DFT results

At the DFT (PBEsol) level, SnSiO4 (C2221, no. 20) shows a volume of 16.2 Å3/atom.
At the vdW-DF2 level, chalcopyrite GaAgSe2 (remark: doubtful: it includes the strain energy of another functional's geometry) shows an E_form of -0.34 eV/atom. In experiments on it, the formation enthalpy is -239.4 kJ/mol (298 K, EMF).
According to DFT (PBE), neutral H at an interstitial site (H(i)) in GaAl3N4 (Pm-3m, no. 221) (supercell size: 32 atoms) has a calculated widest band gap in the vicinity of the Fermi level of 1.960 eV and a calculated gap between the highest occupied and lowest unoccupied levels of 0.000 eV. When Al0.75Ga0.25N (alloy, wurtzite, P63mc) is measured, the band gap is 5.25 eV (film, 300 K, deep-UV photoluminescence).
According to DFT (PBE), Zn3SnMg2S3Se3 (10-10) (P31m, no. 157) (12.1 Å thick layer) has an electron affinity (EA) of 3.48 eV.
According to DFT (PBE), the (001) surface of Mg3Ru2 (P4132) (3.4 Å film) has a D(E) averaged from about 0.2 eV below to about 0.2 eV above E_F of 1.045 states/eV per atom.
According to hybrid DFT (HSE06), the (10-10) face of greenockite (CdS) (10.7 Å thick layer) has an ionization energy of 6.55 eV. In the lab, CdS (P63mc) shows an ionisation energy of 7.21 eV.
According to DFT (PBEsol), Al2GaIn5As8 (Pm, no. 6) has a volume of 26.1 Å3/atom.
At the DFT (PBEsol) level, HfSnGe2 (11-20) (R3m, no. 160) (4.3 Å thick layer) (remark: doubtful: the cells may differ in a second way, such as a distortion that only some of them made, so their differences needn't come from the stated change) shows a D(E) averaged from about 0.2 eV below to about 0.2 eV above E_F of 0.539 states/eV per atom.
At the DFT (PBEsol) level, a Ta atom occupying a Zr lattice site (Ta(Zr)) in Zr2Si (I4/mcm, no. 140) (doped with 6.25% tantalum) shows a cell length a of 6.526 Å, a unit cell dimension c of 5.253 Å, a mean distance between the dopant and its 15 nearest neighbours of 3.149 Å and a per-atom volume change ΔV/V_0 of -1.252 %.
According to DFT (PBE), the (101) surface of L10 NiFe (P4/mmm) (12.3 Å film) has a WF of 4.89 eV.
According to DFT (PBEsol), a (10-10) film of Ta2C (about 11 Å thick) has a D(E) averaged from about 0.2 eV below to about 0.2 eV above E_F of 0.690 states/eV per atom.
According to DFT (PBEsol), InN (110) (F-43m, no. 216) (10.6 Å thick layer) has a calculated band gap of 0.41 eV. As measured, bulk InN (zincblende, F-43m) has a band gap of 0.61 eV (direct).